Computed values

- pyrite platinum dinitride, +0.5% axial strain in the [001] direction: PET-OMat-S (machine-learned potential) cell volume per atom 9.6 Å³/atom
- CuAu-type NbIr, -1% axial strain in the [001] direction: LDA cell volume per atom 15.3 Å³/atom [lab value: unstrained NbIr (P4/mmm): volume = 15.65 Å³/atom (diffraction)]
- Sc3As2Se (C2/m), ordered, space group Immm: MACE-MPA-0 (machine-learned potential) cell volume per atom 20.6 Å³/atom
- Hf2RuPt3Si4 (P-4m2), at 15 GPa: GGA-PBEsol cell volume per atom 14.7 Å³/atom